Simulation summary

α-Si3N4, -3% biaxial strain in the (0001) plane by DFT-PBE -> calculated band gap Eg 5.2 eV; vs lab value: unstrained Si3N4 (P31c): optical gap = 5.6 eV (powder, diffuse reflectance edge)
spinel CdIn2O4 by AM05 -> calculated band gap Eg 0.9 eV
TiSnS3Se, 2D sheet by PBEsol+SOC -> calculated band gap Eg 0.0 eV
InBPAs (No. 156), -0.8% biaxial strain in the (10-10) plane by RPBE -> calculated band gap Eg 0.0 eV
LiNbO3 (R-3c), at 16 GPa by DFT-PBE -> calculated band gap Eg 2.7 eV; vs lab value: LiNbO3 (R3c) at ambient pressure: band gap = 4.09 eV (UV absorption edge)
FeCoPd2 (No. 225) by DFT-PBE -> calculated band gap Eg 0.0 eV
cadmoselite (CdSe) by DFT-HSE06 -> calculated band gap Eg 1.6 eV; vs lab value: band gap = 1.7 eV (bulk)
WMo3O12 (No. 6) by rev-vdW-DF2 -> calculated band gap Eg 1.3 eV